First-principles data

ordered Sr$_{0.5}$Ca$_{0.5}$O [P4/nmm], (4,4) superlattice by r2SCAN → average lattice thermal conductivity at room temperature 7.261 W/mK, phonon thermal conductivity perpendicular to the c-axis at room temperature 7.804 W/mK, κ$_L$ along the c axis at room temperature 6.176 W/mK, isotropic average of the lattice thermal conductivity tensor at room temperature in the absence of isotopic disorder 7.294 W/mK
MgZn$_2$S$_3$ [P3m1] by PET-OMAD-S (machine-learned potential) → average lattice thermal conductivity at room temperature 17.02 W/mK, phonon thermal conductivity perpendicular to the c-axis at room temperature 18.65 W/mK, κ$_L$ along the c axis at room temperature 13.75 W/mK, isotropic average of the lattice thermal conductivity tensor at room temperature in the absence of isotopic disorder 17.73 W/mK
Rb$_2$LiOCl [P4/mmm] by r2SCAN → average lattice thermal conductivity at room temperature 4.105 W/mK, phonon thermal conductivity perpendicular to the c-axis at room temperature 1.446 W/mK, κ$_L$ along the c axis at room temperature 9.423 W/mK, isotropic average of the lattice thermal conductivity tensor at room temperature in the absence of isotopic disorder 4.272 W/mK
ZnGa$_2$Se$_4$ (zinc selenogallate) [P-42m] by PET-OMAD-S (machine-learned potential) → average lattice thermal conductivity at room temperature 8.644 W/mK, phonon thermal conductivity perpendicular to the c-axis at room temperature 9.489 W/mK, κ$_L$ along the c axis at room temperature 6.954 W/mK, isotropic average of the lattice thermal conductivity tensor at room temperature in the absence of isotopic disorder 8.976 W/mK
SrAgP [P6$_3$/mmc] by PET-OMAD-S (machine-learned potential) → average lattice thermal conductivity at room temperature 4.298 W/mK, phonon thermal conductivity perpendicular to the c-axis at room temperature 4.711 W/mK, κ$_L$ along the c axis at room temperature 3.471 W/mK, isotropic average of the lattice thermal conductivity tensor at room temperature in the absence of isotopic disorder 4.339 W/mK
In$_2$GaP$_3$ [P3m1], -1.5% (0001) biaxial strain by PET-OMat-S (machine-learned potential) → average lattice thermal conductivity at room temperature 33.90 W/mK, phonon thermal conductivity perpendicular to the c-axis at room temperature 34.25 W/mK, κ$_L$ along the c axis at room temperature 33.19 W/mK, isotropic average of the lattice thermal conductivity tensor at room temperature in the absence of isotopic disorder 34.45 W/mK
In$_3$PAs$_2$ [P3m1] by PET-MAD-S 1.6 (machine-learned potential) → average lattice thermal conductivity at room temperature 23.98 W/mK, phonon thermal conductivity perpendicular to the c-axis at room temperature 24.11 W/mK, κ$_L$ along the c axis at room temperature 23.71 W/mK, isotropic average of the lattice thermal conductivity tensor at room temperature in the absence of isotopic disorder 24.02 W/mK
Zn$_8$SO$_7$ [P3m1] by r2SCAN → average lattice thermal conductivity at room temperature 19.75 W/mK, phonon thermal conductivity perpendicular to the c-axis at room temperature 19.53 W/mK, κ$_L$ along the c axis at room temperature 20.19 W/mK, isotropic average of the lattice thermal conductivity tensor at room temperature in the absence of isotopic disorder 20.81 W/mK
SrMg$_2$AsP [P3m1], (3,3) superlattice by PBEsol → average lattice thermal conductivity at room temperature 5.238 W/mK, phonon thermal conductivity perpendicular to the c-axis at room temperature 5.936 W/mK, κ$_L$ along the c axis at room temperature 3.842 W/mK, isotropic average of the lattice thermal conductivity tensor at room temperature in the absence of isotopic disorder 5.289 W/mK
Be3CdS3Se [R3m] by r2SCAN (remark: doubtful) → average lattice thermal conductivity at room temperature 9.553 W/mK, κ$_L$ along the c axis at room temperature 2.772 W/mK, isotropic average of the lattice thermal conductivity tensor at room temperature in the absence of isotopic disorder 9.788 W/mK
hexagonal boron nitride, +1.2% (0001) biaxial strain by r2SCAN+rVV10 (remark: doubtful: two programs disagree under rev-vdW-DF2) → average lattice thermal conductivity at room temperature 415.7 W/mK, phonon thermal conductivity perpendicular to the c-axis at room temperature 617.9 W/mK, κ$_L$ along the c axis at room temperature 11.19 W/mK, isotropic average of the lattice thermal conductivity tensor at room temperature in the absence of isotopic disorder 481.9 W/mK [expt.: unstrained BN (P63/mmc): thermal conductivity = 3.3 W/(m K) (along c, 295 K, thermoreflectance); unstrained BN (h-BN, P63/mmc): thermal conductivity = 390 W/(m K) (in the basal plane, 298 K); unstrained BN (α (hexagonal), P63/mmc): thermal conductivity = 20 W/(m K) (ceramic)]
AlBN$_2$ [R3m], uniaxial strain ∥ [0001]: +1.5% by PET-OMat-S (machine-learned potential) → average lattice thermal conductivity at room temperature 32.93 W/mK, phonon thermal conductivity perpendicular to the c-axis at room temperature 36.05 W/mK, isotropic average of the lattice thermal conductivity tensor at room temperature in the absence of isotopic disorder 33.44 W/mK
MgZn$_2$O$_3$ [I4/mmm], -0.8% (001) biaxial strain by PET-MAD-S 1.6 (machine-learned potential) → average lattice thermal conductivity at room temperature 14.18 W/mK, phonon thermal conductivity perpendicular to the c-axis at room temperature 15.68 W/mK, isotropic average of the lattice thermal conductivity tensor at room temperature in the absence of isotopic disorder 14.45 W/mK
In$_2$BP$_3$ [I-4m2], uniaxial strain ∥ [001]: -1.5% by PET-OMAD-S (machine-learned potential) → average lattice thermal conductivity at room temperature 13.66 W/mK, phonon thermal conductivity perpendicular to the c-axis at room temperature 15.75 W/mK, isotropic average of the lattice thermal conductivity tensor at room temperature in the absence of isotopic disorder 13.74 W/mK
ordered In$_{0.25}$Al$_{0.75}$Sb [P-43m] by PET-OMat-S (machine-learned potential) → average lattice thermal conductivity at room temperature 15.71 W/mK, isotropic average of the lattice thermal conductivity tensor at room temperature in the absence of isotopic disorder 15.86 W/mK
tetragonal magnesium difluoride by PET-MAD-S 1.6 (machine-learned potential) → average lattice thermal conductivity at room temperature 22.09 W/mK, phonon thermal conductivity perpendicular to the c-axis at room temperature 18.26 W/mK, κ$_L$ along the c axis at room temperature 29.75 W/mK, isotropic average of the lattice thermal conductivity tensor at room temperature in the absence of isotopic disorder 22.45 W/mK [expt.: thermal conductivity = 14.6 W/(m K) (Kodak Irtran 1), thermal conductivity = 21 W/(m K) (single crystal, in the basal plane), thermal conductivity = 30 W/(m K) (single crystal, along c)]